Computed values

As measured, PtMn (P4/mmm) has a volume of 13.79 Å³/atom (diffraction). Within r²SCAN, L10 PtMn is found to have a cell volume per atom of 15.1 Å3/atom. InTe₃ (indium telluride) (Cmcm) was studied in r2SCAN+rVV10, where its cell volume per atom equals 30.7 Å3/atom. Within r²SCAN, Zn₅Te₄S (R3m) is found to have a cell volume per atom of 26.8 Å3/atom. Experimentally, Bi3(TeO6)(BO3) (P63) has a volume of 13.97 Å³/atom (293 K, diffraction). Bi3(TeO6)(BO3) (P63) was studied in HSE06, where its cell volume per atom equals 14.2 Å3/atom. NaZnAl intermetallic (Pnma) was studied in r²SCAN, where its cell volume per atom equals 20.0 Å3/atom. K₃ScNb₂O₈ (potassium scandium niobium oxide) (P-3m1) was studied in r²SCAN, where its cell volume per atom equals 16.3 Å3/atom. Measurements on Cd2Mn3O8 (C2/m) find a volume of 11.22 Å³/atom (diffraction). Within r2SCAN+U, Cd₂Mn₃O₈ (cadmium manganese oxide) (C2/m) is found to have a cell volume per atom of 11.3 Å3/atom. Y₄SiTe₃ (Cmmm) was studied in r²SCAN, where its cell volume per atom equals 28.5 Å3/atom. In experiments on ZnCN2 (I-42d), the volume is 13.16 Å³/atom (293 K, diffraction). Within r²SCAN, ZnCN₂ (I-42d) is found to have a cell volume per atom of 13.1 Å3/atom. Within r²SCAN, Fe₆AlGe (iron aluminum germanide) (P4/mmm) is found to have a cell volume per atom of 12.1 Å3/atom. HfTaAs (hafnium tantalum arsenide) (Pnma) was studied in r²SCAN, where its cell volume per atom equals 17.8 Å3/atom. In the lab, TaRbO3 (C2/m) shows a volume of 16.53 Å³/atom (diffraction). monoclinic TaRbO₃ was studied in r²SCAN, where its cell volume per atom equals 16.7 Å3/atom. Within r2SCAN+rVV10, Au₂CuAsTe₄ (I-42m) is found to have a cell volume per atom of 28.8 Å3/atom. Within r²SCAN, LaCo2Ge2 (I4/mmm) is found to have a cell volume per atom of 17.4 Å3/atom. As measured, CsNdNb2O7 (Pmc21) has a volume of 15.13 Å³/atom (diffraction). Within HSEsol, CsNdNb₂O₇ (cesium neodymium niobium oxide) (Pmc2₁) is found to have a cell volume per atom of 14.9 Å3/atom. TiSn2O4 (P42/mbc) was studied in GGA-PBEsol, where its cell volume per atom equals 15.2 Å3/atom. Within HSE06, GeMo₂O₈ (P2/c) is found to have a cell volume per atom of 11.1 Å3/atom. Cd₄SeS₃ (Pmn2₁) was studied in r²SCAN, where its cell volume per atom equals 26.2 Å3/atom. Within r²SCAN, Hf2MoIn (P4/mmm) is found to have a cell volume per atom of 19.9 Å3/atom. Experiment gives AlLaO3 (Pm-3m) a volume of 11.11 Å³/atom (diffraction). cubic perovskite AlLaO₃ was studied in r²SCAN, where its cell volume per atom equals 10.8 Å3/atom. Within r²SCAN, Pt₃Si₂ (platinum silicide) (I4/mmm) is found to have a cell volume per atom of 14.4 Å3/atom. As measured, Sr2RuO4 (I4/mmm) has a volume of 13.60 Å³/atom (diffraction). layered perovskite Sr2RuO4 (I4/mmm) was studied in r²SCAN, where its cell volume per atom equals 13.7 Å3/atom. Within r²SCAN, SrLa2WO7 (P21/c) is found to have a cell volume per atom of 14.2 Å3/atom. Experimentally, Ta2Bi2BaO9 (I4/mmm) has a volume of 14.09 Å³/atom (diffraction). Within r²SCAN, Aurivillius-phase Ta₂Bi₂BaO₉ (I4/mmm) is found to have a cell volume per atom of 13.7 Å3/atom. Sc2TeO6 (P42/mnm) was studied in r²SCAN, where its cell volume per atom equals 11.8 Å3/atom. LaFeAl₄ intermetallic (Pmma) was studied in r²SCAN, where its cell volume per atom equals 18.5 Å3/atom. Ca2GaIrO6 (P21/c) was studied in r²SCAN, where its cell volume per atom equals 11.2 Å3/atom. Sc₅Se₇ (scandium selenide) (C2/m) was studied in r²SCAN, where its cell volume per atom equals 22.2 Å3/atom. CaCd₇O₈ (calcium cadmium oxide) (P-6m2) was studied in HSE06, where its cell volume per atom equals 15.4 Å3/atom. Within r²SCAN, Ca₂Au₆Ge₃ (calcium gold germanide) (R-3c) is found to have a cell volume per atom of 20.2 Å3/atom. Ac₂SnTe (actinium tin telluride) (I4₁/amd) was studied in r2SCAN+rVV10, where its cell volume per atom equals 38.8 Å3/atom. Sc₃Ni₄Ge₄ (scandium nickel germanide) (Immm) was studied in r2SCAN+rVV10, where its cell volume per atom equals 14.8 Å3/atom.